Compound, Symmetry, Case, measured, Method, Remark, Result
O3-NaVS2, R-3m, -, NaVS2 (R3m): volume = 16.98 Å³/atom (diffraction), MACE-MPA-0 (machine-learned potential), not the ground state, V/N 18.0 Å³ per atom
CdHgZnTe3, No. 44, -, -, DFT (PBEsol), doubtful: the gap is so narrow that the bands may be inverted, electron band mass 0.02 m_0
chalcopyrite AgAlSe2, No. 122, +3% biaxial strain in the (110) plane, -, DFT (PBE), -, min. optical phonon freq. at Γ (imag. as negative) 29.95 cm⁻¹
K2PtCl6, No. 225, on the lattice of K2PtBr6, -, HSE06 hybrid DFT, -, computed E_gap 3.46 eV
Sr2HfPbO6, No. 225, at 3 GPa, -, mBJ, -, electron band mass 0.44 m_0
NaLaTi2O6, I-42m, +1.2% biaxial strain in the (001) plane, -, HSE06 hybrid DFT, -, computed E_gap 3.49 eV
ordered SnTe1.5S0.5, No. 8, -3% biaxial strain in the (010) plane, -, rev-vdW-DF2, -, N(E) within ~0.4 eV of E_F 0.552 states/eV per atom; energy difference ΔE with respect to the unstrained lattice 7.533 meV per atom; average in-plane stress (σ_xx + σ_yy)/2 (tensile > 0) -1.190 GPa
rock-salt AgCl, No. 225, at 4 GPa, AgCl (Fm-3m) at ambient pressure: electron mass = 0.41 m_e (polaron), r2SCAN meta-GGA, -, electron band mass 0.28 m_0